GFN1-xTB (tight binding) predicts that a 2D sheet of boron nitride (BN) (strained +1.5% along both in-plane axes) has an energy difference ΔE with respect to the unstrained lattice of 13.40 meV atom⁻¹ and an average in-plane stress (tensile positive) of 5.081 N/m. PET-OMat-S (machine-learned potential) gives tetragonal tantalum niobium tungsten carbide (TaNbWC3) (space group I4mm) (remark: without LO-TO splitting) a highest phonon wavenumber at q = 0 (without LO–TO splitting) of 642 cm⁻¹. DFT (PBEsol) predicts that rhombohedral magnesium cadmium mercury oxide (Mg2CdHg3O6) (space group R3) (biaxially strained by +2% in the (0001) plane) has an average volume per atom of 15.4 Å³/atom. DFT (PBEsol) gives B2 NiMn (space group Pm-3m) an average volume per atom of 11.8 Å³/atom. In the lab, NiMn (Pm-3m) shows a volume of 13.23 Å³/atom (diffraction).